Task: estimate the HSE06 hybrid DFT result for TaHfO3N [P2_1, No. 4].
Answer: theoretical band gap 4.34 eV
In experiments on Ta0.5Hf0.5N0.5O1.5 (alloy, P21/c), the band gap is 2.27 eV (diffuse reflectance).

Q: What does HSEsol give for KSb [P3121]?
A: The theoretical band gap is 1.30 eV.
When KSb (P21/c) is measured, the band gap is 0.9 eV.

Q: What does HSE06 hybrid DFT give for Rb5Te2Br [R3m]?
A: The theoretical band gap is 2.50 eV.

Q: What does HSE06 hybrid DFT give for La2O2Se [P-3m1, No. 164]?
A: The theoretical band gap is 3.38 eV.

Task: estimate the HSE06 hybrid DFT result for AgAuF4 [I4/mcm].
Answer: theoretical band gap 2.50 eV

Task: estimate the HSE06 hybrid DFT result for GaCd2AgTe4 [I-42m, No. 121].
Answer: theoretical band gap 1.35 eV

Task: estimate the r2SCAN meta-GGA result for Ba2Co2Al2F3 [P4/nmm].
Answer: theoretical band gap 0.00 eV

Q: What does DFT (PBE) give for Co3CeB2 [P6/mmm, No. 191]?
A: The theoretical band gap is 0.00 eV.
When Co3CeB2 (P6/mmm) is measured, the band gap is 0 eV (a metal, no gap).

Task: estimate the r²SCAN+U result for V4SrO10 [C2/m, No. 12].
Answer: theoretical band gap 1.51 eV

Q: What does DFT (PBE) give for MoNbC2 [P6_3/mmc, No. 194]?
A: The theoretical band gap is 0.00 eV.

Q: What does r²SCAN+rVV10 give for Sr3PBr3 [Pm-3m, No. 221]?
A: The theoretical band gap is 1.79 eV.

Task: estimate the PBE0 result for zircon-type TaBO4.
Answer: theoretical band gap 6.04 eV

Task: estimate the HSE06 hybrid DFT result for CaRbF3 [P4/mmm, No. 123].
Answer: theoretical band gap 7.88 eV
As measured, CaRbF3 (Pm-3m) has a band gap of 10.9 eV.

Task: estimate the r2SCAN meta-GGA result for Mn7TeO12 [R-3, No. 148].
Answer: theoretical band gap 0.00 eV

Task: estimate the HSE06 hybrid DFT result for Si2P2Se [Cmc2_1, No. 36].
Answer: theoretical band gap 2.19 eV

Task: estimate the r²SCAN+U result for VBeFr2F6 [Pmc2_1, No. 26].
Answer: theoretical band gap 2.37 eV

Q: What does r2SCAN meta-GGA give for K3MnO3I [P63/m]?
A: The theoretical band gap is 3.08 eV.

Task: estimate the r²SCAN+rVV10 result for Cs3P7 [R3c].
Answer: theoretical band gap 2.45 eV

Q: What does HSE06 hybrid DFT give for CuCN [R3m, No. 160]?
A: The theoretical band gap is 4.59 eV.

Q: What does HSE06 hybrid DFT give for ThSeS [P2_1/c, No. 14]?
A: The theoretical band gap is 2.64 eV.

Q: What does r²SCAN+rVV10 give for LiRhSe2 [P-3m1]?
A: The theoretical band gap is 0.73 eV.

Q: What does HSEsol give for LaRbBr4 [R-3m, No. 166]?
A: The theoretical band gap is 5.08 eV.

Q: What does HSE06 hybrid DFT give for PbLaO5N [Cm, No. 8]?
A: The theoretical band gap is 3.31 eV.

Task: estimate the HSE06 hybrid DFT result for Bi2O2(NO2)Cl [Cmm2].
Answer: theoretical band gap 3.10 eV